How well do first-principles methods describe Dy2PtAl6Si4 (R-3m)?

Volume. Calculations give 19.37 Å³/atom with DFT-r2SCAN and 19.57 Å³/atom with DFT-PBE. Measurements give 19.37 Å³/atom (293 K, diffraction).